Compound, Space group, Case, Functional, Remark, Volume [A^3/atom], measured
MgMo4Al, "C2/m, monoclinic", biaxially strained by -1.2% in the (001) plane, DFT (r2SCAN), -, 15.9, -
Ge3C, P63mc, +1.5% biaxial strain in the (0001) plane, GFN1-xTB (tight binding), -, 19.0, -
Ti2NbTa2C5, "R3m, rhombohedral", -3% [1-100] uniaxial strain, PET-OMat-S (machine-learned potential), -, 10.7, -
S, "P3_121, trigonal", -, DFT (LDA), doubtful: it relaxed to a cell whose proportions differ from the given one's by over 8%, 20.7, "S (Fddd): volume = 25.76 Å³/atom (298 K, diffraction)"
NbCl2Br2, "Cm, monoclinic", at a pressure of 6 GPa, PBE+D3(BJ), -, 22.1, -
NbTiN2, "P-6m2, hexagonal", -, PET-OMAD-S (machine-learned potential), -, 9.9, -
IrCoSi2, "Pmn2_1, orthorhombic", -, PET-OMat-S (machine-learned potential), -, 13.2, -
Cu2ZnSnO4, "P-3m1, trigonal", biaxially strained by +2.25% in the (0001) plane, DFT (PBEsol), -, 13.4, -
Cr3Ge, "Pm-3m, cubic", biaxially strained by -0.75% in the (111) plane, DFT (PBEsol), -, 11.7, -
polydymite (Ni3S4), -, +1.5% [111] uniaxial strain, DFT (r2SCAN), -, 14.9, unstrained Ni3S4 (Fd-3m): volume = 16.05 Å³/atom (diffraction)
ScNbSi4, "I4/mmm, tetragonal", -, DFT (PBEsol), -, 17.1, -
face-centered cubic Co, -, -, DFT (PBE), -, 11.0, volume = 11.13 Å³/atom (diffraction)
Ag6InSn, "P4/mmm, tetragonal", biaxially strained by +1.5% in the (001) plane, PET-OMat-S (machine-learned potential), -, 19.3, -
tetragonal BaTiO3, -, -, PET-MAD-S 1.6 (machine-learned potential), -, 12.9, volume = 12.86 Å³/atom (diffraction)
In2Cu, I4/mcm, at 20 GPa, PBE+D3(BJ), -, 16.4, -
K3Cd2Cl7, I4/mmm, -, DFT (LDA), -, 27.2, -
ZrTiO4, "C2/m, monoclinic", -, rigid-ion Morse (force field), -, 13.0, -
TaWCr2P4, "Amm2, orthorhombic", at a pressure of 6 GPa, rev-vdW-DF2, -, 13.4, -
hcp Cu, P63/mmc, -0.8% biaxial strain in the (0001) plane, SevenNet-0 (machine-learned potential), -, 11.7, "unstrained Cu (Fm-3m): volume = 11.79 Å³/atom (293 K, diffraction)"
GaAl5N6, "P3m1, trigonal", -, DFT (PBEsol), -, 10.6, -
tetragonal GeS2, "I-42d, tetragonal", biaxially strained by -1.5% in the (110) plane, PBE+D3(BJ), -, 22.8, unstrained GeS2 (I-42d): volume = 22.88 Å³/atom (diffraction)
alpha-GeTe, "R3m, rhombohedral", -, DFT (PBEsol), -, 26.0, GeTe (Fm-3m): volume = 27.27 Å³/atom (diffraction)
Gd3NbSb5, P63/mcm, -, PBE+U, -, 26.0, -
δ′-NbN, P63/mmc, -, SCAN, -, 10.8, volume = 10.55 Å³/atom (diffraction)
TaW2ReS8, "P2/m, monoclinic", -, rev-vdW-DF2, -, 18.0, -
H4ScNF4, "I4/mcm, tetragonal", -, PBE+D3(BJ), -, 10.2, "H4ScNF4 (Pnma): volume = 10.73 Å³/atom (93 K, diffraction)"
Ga7P4As2Sb, "R3m, rhombohedral", +1.5% [0001] uniaxial strain, DFT (PBE), -, 23.1, -
Co2Si, Fm-3m, spins ferromagnetic, DFT (LDA), -, 11.5, Co2Si (Pnma): volume = 10.89 Å³/atom (diffraction)
BiGaO3, "C2/m, monoclinic", -, PET-OMat-S (machine-learned potential), -, 13.8, -
CdInGe, F-43m, -, DFT (r2SCAN), -, 25.1, -
In2AsSb, "P-4m2, tetragonal", -, PET-MAD-S 1.6 (machine-learned potential), -, 31.6, -
Ru2PtNiGe4, Pm, +1% uniaxial strain along [100], MACE-MPA-0 (machine-learned potential), -, 15.3, -